rev-vdW-DF2 gives orthorhombic germanium(II) sulfide an atomic volume of 21.0 Å3/atom. In the lab, it shows a volume of 20.54 Å³/atom (diffraction). optB88-vdW predicts that monoclinic Ni2BaAs2 (space group C2/m, monoclinic) has an atomic volume of 20.7 Å3/atom.